First-principles data

Q: What does MS2 give for MnS6F2 in C2/m, no. 12 (-3.6% (010) biaxial strain)?
A: The net magnetic moment μ is 0.56 μB/atom.

Q: What does HSE06 give for LuNiF5 in C2/c?
A: The net magnetic moment μ is 0.29 μB/atom.

Q: What does PBEsol give for Heusler TiCo2Al?
A: The net magnetic moment μ is 0.24 μB/atom.
In the lab, it shows a saturation moment per atom of 0.1875 μB (5 K, SQUID magnetometry).

Task: estimate the PBEsol result for CoPd2 in Pnma, no. 62.
Answer: net magnetic moment μ 0.88 μB/atom

Q: What does r2SCAN give for GdSn in Pm-3m, no. 221 (in the unit cell of LaSn)?
A: The net magnetic moment μ is 3.75 μB/atom.

Task: estimate the PBEsol result for La2Rh4FeSb3 in P-4m2, no. 115.
Answer: net magnetic moment μ 0.31 μB/atom

Q: What does HSE06 give for Ca2OsBiO6 in R-3 (-3% biaxial strain in the (0001) plane, other dimensions held)?
A: The net magnetic moment μ is 0.30 μB/atom.

Q: What does LDA give for ZrCrSi4C6 in Pmm2, no. 25 (uniaxial strain ∥ [001]: -3%)?
A: The net magnetic moment μ is 0.08 μB/atom.

Task: estimate the r2SCAN result for NbMn4Co in F-43m, no. 216.
Answer: net magnetic moment μ 1.72 μB/atom

Task: estimate the HSEsol result for CoPt3Pd4 in C2/m, no. 12.
Answer: net magnetic moment μ 0.62 μB/atom

Q: What does r2SCAN give for LaNi2S4 in I41/a (spins alternating (110) planes)?
A: The net magnetic moment μ is 0.14 μB/atom.

Task: estimate the LDA+U+SOC result for BaYMn2O6 in P4/mmm, no. 123.
Answer: net magnetic moment μ 0.66 μB/atom

Task: estimate the mBEEF result for UPdBi2 in P4/nmm, no. 129.
Answer: net magnetic moment μ 0.00 μB/atom

Q: What does PBEsol give for Sr2FeWO6 in Fm-3m, no. 225 (collinear AFM, moments changing sign from one (001) plane to the next)?
A: The net magnetic moment μ is 0.00 μB/atom.

Task: estimate the optB86b-vdW result for Ca2FeO3Br in P4/nmm, no. 129 (remark: not the ground state).
Answer: net magnetic moment μ 0.61 μB/atom

Q: What does WC give for MnH12TeO9 in R3 (at 3 GPa)?
A: The net magnetic moment μ is 0.22 μB/atom.